Simulation summary

The (100) surface of Ir3Zn7 (space group C2/m) (20.0 Å film) was studied in DFT (LDA) (remark: doubtful: it includes the strain energy of another functional's geometry), where its surface formation energy equals 2.73 J/m^2.
The (010) facet of AsCsH (space group C2/m) (8.5 Å film) was studied in MS0 (remark: doubtful: it includes the strain energy of another functional's geometry), where its surface formation energy equals 0.38 J/m^2.
Within MS1, the (100) facet of thallium gallium diselenide (space group I4/mcm) (15.9 Å film) is found to have an EA of 5.06 eV.
Ga substituting for In (GaIn) (next to 4 Au and 2 Ni) in Au5In4Ni (space group P-1) (1 in 12) was studied in DFT-r2SCAN, where its near-Fermi-level density of states (DOS, window half-width ≈ 0.4 eV) equals 0.378 states/eV per atom.
Cd substituting for Hg (CdHg) (site 2 of 2) in Hg2Mo2O7 (space group P-1) (1 in 8) was studied in DFT-HSE06, where its lattice parameter a equals 7.057 Å, its length of lattice vector b equals 7.288 Å, its lattice constant c equals 8.337 Å, its mean nearest-neighbor distance dNN of the dopant site equals 2.119 Å and its volume change per atom equals -0.941 %.
Within vdW-DF3-opt2, L12 TaRh3 (space group Pm-3m) is found to have a near-Fermi-level density of states (DOS, window half-width ≈ 0.4 eV) of 0.629 states/eV per atom.
The (001) facet of AuBaScTe3 (space group P21/m) (9.6 Å film) was studied in DFT (LDA), where its calculated Eg equals 0.66 eV.
Within SevenNet-0+D3(BJ) (machine-learned potential), Mg2O6TiZr (space group R3) is found to have an average volume per atom of 11.0 Å^3/atom.
A neutral Ge vacancy defect (VGe) in Ge3Nb2Zr3 (space group P63/mcm) (32-atom cell, from the pure elements) was studied in r2SCAN+D3(BJ), where its formation energy E_f equals 4.14 eV.
Ag2K2Te4Zr (space group C222) was studied in DFT-HSE06, where its calculated max. energy gap near EF equals 1.980 eV and its calculated HOMO-LUMO energy gap ΔEHL equals 1.980 eV.
Ca3O12SbTi5 (space group P1) (far pair) was studied in DFT-PBEsol, where its near-Fermi-level density of states (DOS, window half-width ≈ 0.4 eV) equals 0.393 states/eV per atom and its pair interaction energy (negative = attractive) equals -0.637 eV.
Bi substituting for V in V (space group Im-3m) (1 in 32) was studied in DFT-PBEsol, where its near-Fermi-level density of states (DOS, window half-width ≈ 0.4 eV) equals 1.428 states/eV per atom.
Within DFT-r2SCAN, the (11-20) facet of AsBiHg (space group P3m1) (6.1 Å film) is found to have a mean nearest-neighbour (NN) spacing of 2.820 Å, a slab thickness d between the centres of the outermost atoms of 4.616 Å and a closest atom–atom distance of 2.727 Å.
The (10-10) surface of U3O8 (space group P-62m) (11.7 Å film) was studied in DFT-PBEsol (remark: doubtful), where its work function Φ equals 3.60 eV.
Within DFT-PBEsol, the (010) surface of LiVTiSe4 (space group Cm) (5.2 Å film) is found to have a magnetization M of 0.12 μB/atom.
Within r2SCAN+D3(BJ)-ATM, Ga substituting for Cd (GaCd) (site 5 of 5) in Cd5Se5TeZn (space group Pmm2) (1 in 10) (remark: doubtful) is found to have a total spin moment ms of the cell of 0.111 μB and a largest on-site spin moment of 0.028 μB.
Sn substituting for In (SnIn) in Au3In3Sb (space group R-3) (1 in 12) was studied in vdW-DF-C09 (remark: doubtful: it includes the strain energy of another functional's geometry), where its substitution energy equals 0.12 eV.
The (010) facet of Ag3InMg2 (space group Cmmm) (13.9 Å film) was studied in DFT (LDA) (remark: doubtful: it includes the strain energy of another functional's geometry), where its surface formation energy equals 1.01 J/m^2.
Sn substituting for Tl (SnTl) in AuS2Tl (space group P4/mbm) (1 in 8) was studied in optB88-vdW (remark: doubtful: it includes the strain energy of another functional's geometry), where its substitution energy equals 0.65 eV.
Within optB88-vdW, the (100) facet of AsBaSbZn2 (space group P4/nmm) (4.8 Å film) is found to have a near-Fermi-level density of states (DOS, window half-width ≈ 0.2 eV) of 0.344 states/eV per atom.
Within DFT-r2SCAN, AsLuP3Te4Y7 (space group C2/m) (far pair) is found to have a near-Fermi-level density of states (DOS, window half-width ≈ 0.4 eV) of 0.344 states/eV per atom.
A free-standing 2D crystal of S3Se5Sn2V2 (space group Cm) (1 layer) was studied in DFT (LDA), where its near-Fermi-level density of states (DOS, window half-width ≈ 0.2 eV) equals 0.439 states/eV per atom and its largest on-site spin moment equals 0.001 μB.
1T-silicon ditelluride was studied in r2SCAN+rVV10, where its near-Fermi-level density of states (DOS, window half-width ≈ 0.4 eV) equals 0.389 states/eV per atom.
Within r2SCAN+D3(BJ)-ATM, lanthanum disilicate (space group P43212) (remark: doubtful: it includes the strain energy of another functional's geometry) is found to have an E_f of -3.45 eV/atom.
Ga substituting for Ge (GaGe) (site 1 of 2) in Ge3N8Si3 (space group P3) (1 in 6) was studied in DFT-PBEsol (remark: doubtful), where its total spin moment ms of the cell equals 0.499 μB and its largest on-site spin moment equals 0.159 μB.
In experiments on GeRh2 (Pnma), a = 5.44, b = 4, c = 7.57 Å (diffraction, on the paper's own axes) and the density is 11.2 g/cm³ (calculated from X-ray cell). GeRh2 (space group Pnma) was studied in DFT-r2SCAN, where its lattice parameter a equals 5.495 Å, its length of lattice vector b equals 4.006 Å, its lattice constant c equals 7.581 Å, its calculated density equals 11.08 g/cm^3, its mean nearest-neighbour (NN) spacing equals 2.487 Å and its closest atom–atom distance equals 2.468 Å.
Within DFT-PBEsol, Al6Co2Ni3Ru (space group Pmm2) is found to have a magnetization M of 0.05 μB/atom.
Within DFT-r2SCAN, a neutral Zr-on-Hf antisite (ZrHf) in C6Hf2W3Zr (space group C2/m) (24-atom cell, from the pure elements) is found to have a formation energy E_f of 0.10 eV.
A sheet of Pd2Te2SeS (space group P3m1) (2 layers) was studied in r2SCAN+D3(BJ), where its near-Fermi-level density of states (DOS, window half-width ≈ 0.2 eV) equals 0.410 states/eV per atom.
HfZrSeTe3 (space group Cm) was studied in r2SCAN+D3(BJ), where its near-Fermi-level density of states (DOS, window half-width ≈ 0.4 eV) equals 0.184 states/eV per atom.
Within r2SCAN+rVV10, the (10-10) surface of PdNiF6 (space group R-3) (4.3 Å film) is found to have a work function Φ of 8.34 eV.
Within MACE-MPA-0 (machine-learned potential), the (111) facet of BNi6Y2 (space group Fm-3m) (4.5 Å film) is found to have a surface formation energy of 1.25 J/m^2.